First-principles data

| compound | symmetry | case | method | remark | volume [A^3/atom] | lab value |
|---|---|---|---|---|---|---|
| In | I-43d | -2% biaxial strain in the (001) plane | PBEsol | - | 25.6 | unstrained In (I4/mmm): volume = 26.02 Å³/atom (diffraction) |
| In3Al3PSb5 | P3m1 | - | LDA | - | 29.6 | - |
| Li2Sn2C3 | R3m | at 4 GPa | PBE+D3 | - | 13.7 | - |
| T2-MgAl2C2 | - | -1.6% biaxial strain in the (11-20) plane | LDA | - | 10.8 | unstrained MgAl2C2 (P-3m1): volume = 11.49 Å³/atom (298 K, diffraction) |
| B3Al2Sb5 | I-4m2 | +0.5% biaxial strain in the (001) plane | CHGNet 0.3.0 (machine-learned potential) | doubtful: it relaxed to a cell whose proportions differ from the given one's by over 8% | 22.1 | - |
| fluorite-type NiSi2 | - | - | PBE | - | 13.5 | volume = 13.17 Å³/atom (diffraction) |
| KFeHf2O6 | Amm2 | - | SevenNet-0 (machine-learned potential) | - | 14.1 | - |
| Ga3AlN4 | Cm | +1% biaxial strain in the (100) plane | GFN1-xTB (tight binding) | - | 13.0 | - |